ZrNiCuSi₂ (space group I4̄m2, No. 119); MACE-MPA-0 (machine-learned potential); E_form: -0.67 eV/atom
HfMoCN (space group P31m, No. 157); HSE06 hybrid DFT (remark: doubtful: it includes the strain energy of another functional's geometry); E_form: -0.50 eV/atom
Al₂TaAsO₈ (space group Cmmm, No. 65); N12 (remark: doubtful: it includes the strain energy of another functional's geometry); E_form: -2.39 eV/atom
MoPt2-type VPt₂ (space group Immm, No. 71); vdW-DF-cx; E_form: -0.58 eV/atom [lab value: formation enthalpy -111.6 kJ/mol (direct synthesis calorimetry at 1473 K)]
Ta₂Al (space group P6̄2m, No. 189); r2SCAN+rVV10; E_form: -0.07 eV/atom [lab value: Ta2Al (P42/mnm): formation enthalpy -34.2 kJ/mol (298 K, Knudsen effusion mass spectrometry)]
YScP₂ (space group R3̄m, No. 166); r2SCAN meta-GGA; E_form: -1.77 eV/atom
TaNbVN₃ (space group Cm, No. 8); DFT (PBEsol); E_form: -1.31 eV/atom
Cu5In (space group C2/m); r2SCAN meta-GGA; E_form: 0.03 eV/atom
Ca₂PbSe₃ (space group P3̄m1, No. 164); PET-OMAD-S (machine-learned potential); E_form: -1.52 eV/atom
CaCu₃ (space group R3̄m, No. 166); r2SCAN meta-GGA; E_form: -0.08 eV/atom
AgCuCdSiS₄ (space group I4̄, No. 82); DFT (PBEsol); E_form: -0.51 eV/atom
Cr3Si-type Mo₃Pt; DFT-LDA; E_form: -0.12 eV/atom
CoNi2In2 (space group P3m1); optPBE-vdW; E_form: 0.09 eV/atom
KMgZnBO₃Br₂ (space group R3, No. 146); r2SCAN meta-GGA; E_form: -2.24 eV/atom
Ca₂YCu₃ (space group P4/mmm, No. 123); revTPSS (remark: doubtful: it includes the strain energy of another functional's geometry); E_form: -0.02 eV/atom
Au₂GeSe₃ (space group Cc, No. 9); r2SCAN meta-GGA; E_form: -0.13 eV/atom
ZnTl₂SnSb₄ (space group I4̄2m, No. 121); r2SCAN meta-GGA; E_form: 0.00 eV/atom
In₄N₃P (space group P4̄3m, No. 215); r2SCAN+D3(BJ)-ATM; E_form: -0.05 eV/atom
Ca₃La₃As₂PS₃ (space group Cm, No. 8); PET-MAD-S 1.6 (machine-learned potential); E_form: -2.08 eV/atom
NbNiSn (space group F4̄3m, No. 216); DFT-LDA; E_form: -0.23 eV/atom
B2 LiTl; r2SCAN meta-GGA; E_form: -0.25 eV/atom [lab value: formation enthalpy -53.6 kJ/mol (β-brass type, 298 K)]
YCu₂Zn₃ (space group P6/mmm, No. 191); r2SCAN+rVV10; E_form: -0.34 eV/atom
SnPbGe₄S₂Te₄ (space group Cm, No. 8); r2SCAN meta-GGA; E_form: -0.19 eV/atom
Mg₄HfAg (space group P4/mmm, No. 123); r2SCAN+rVV10 (remark: doubtful: it relaxed to a cell whose proportions differ from the given one's by over 8%); E_form: -0.02 eV/atom
AgZrZn₂ (space group Amm2, No. 38); DFT (PBEsol); E_form: -0.15 eV/atom
TaTiC (space group P31m, No. 157); GAM; E_form: -0.20 eV/atom
Sn2GeSi5 (space group Pm); DFT (PBEsol); E_form: 0.13 eV/atom
Ag₂ZnGeSeTe₃ (space group Cm, No. 8); OFR2 (remark: doubtful: it includes the strain energy of another functional's geometry); E_form: -0.18 eV/atom
BaMg₂AgSi (space group I4mm, No. 107); DFT-LDA; E_form: -0.33 eV/atom
SrAu6F8 (space group R-3); r2SCAN meta-GGA; E_form: -1.24 eV/atom
KPt2P2 (space group I4/mmm); HSE06 hybrid DFT; E_form: -0.53 eV/atom
Ga₄PBiSb₂ (space group Pmm2, No. 25); r2SCAN meta-GGA; E_form: -0.21 eV/atom